Simulation summary

Crystal & Space group & expt. & Theory & Remark & Formation energy [eV atom⁻¹] \\
\hline
manganese ditelluride (MnTe$_2$) & R$\bar{3}$m, #166 & MnTe2 (Pa-3): formation enthalpy -125 kJ/mol (at 298 K, from electromotive forces at 300–450 K) & TM & doubtful: it includes the strain energy of another functional's geometry & -0.28 \\
In$_5$PtHf & P4/mmm, #123 & - & r²SCAN & - & -0.27 \\
Ni$_3$Ca$_2$As & R$\bar{3}$m, #166 & - & GGA-PBEsol & - & -0.41 \\
NiIrSi & P4/nmm, #129 & - & TPSS & doubtful: it includes the strain energy of another functional's geometry & -0.52 \\
GaRh$_3$C & Pm$\bar{3}$m, #221 & - & r²SCAN+rVV10 & - & -0.14 \\
Sn$_2$AgAuNi$_8$ & P3m1, #156 & - & r²SCAN & doubtful: it includes the strain energy of another functional's geometry & 0.05 \\
AuPtTaMg & I$\bar{4}$m2, #119 & - & DFT-LDA & doubtful: it includes the strain energy of another functional's geometry & -0.51 \\
ZnCd4S3Se2 & R3m & - & r²SCAN & - & -0.78 \\
L12-ordered Cu$_3$Ag & - & - & SevenNet-l3i5 (machine-learned potential) & - & 0.08 \\
CoPt3Ni4 & Imm2 & - & DFT-LDA & doubtful: it includes the strain energy of another functional's geometry & -0.05 \\
Mn$_2$Se$_3$ & P2$_1$/m, #11 & - & r²SCAN & - & -0.76 \\
Cs$_2$HAuI$_6$ & I4/mmm, #139 & - & HSE & - & -0.82 \\
SrZn4Sb4 & I4/m & - & r²SCAN & doubtful: it includes the strain energy of another functional's geometry & -0.12 \\
Lu2NbVO8 & I-4m2 & - & AM05 & doubtful: it includes the strain energy of another functional's geometry & -3.04 \\
Mg$_2$BeSeTe$_2$ & Imm2, #44 & - & r²SCAN & - & -0.92 \\
W2TaSe4Te2 & P3m1 & - & r²SCAN+rVV10 & - & -0.46 \\
HfPd8 & I4/mmm & - & r²SCAN & - & -0.46 \\
Al$_4$NiPt$_4$Ru & Amm2, #38 & - & BEEF-vdW & - & -0.59 \\
Si$_6$H$_{12}$N$_3$OP & R3m, #160 & - & MACE-MPA-0+D3(BJ) (machine-learned potential) & doubtful: it relaxed to a cell whose proportions differ from the given one's by over 8% & -0.36 \\
copper(II) tantalate (CuTa$_2$O$_6$) & P$\bar{4}$2$_1$m, #113 & - & r²SCAN & - & -2.56 \\
Ta2Mo3C2N3 & P3m1 & - & GGA-PBEsol & - & -0.69 \\
RhLiNa$_2$H$_6$ & P$\bar{3}$m1, #164 & - & HSE & - & -0.46 \\
Al$_2$FeV$_3$C$_2$ & P3m1, #156 & - & SCAN+rVV10 & doubtful: it includes the strain energy of another functional's geometry & -0.45 \\
Ca4Ir4Si3Ge & R3 & - & DFT-LDA & - & -0.68 \\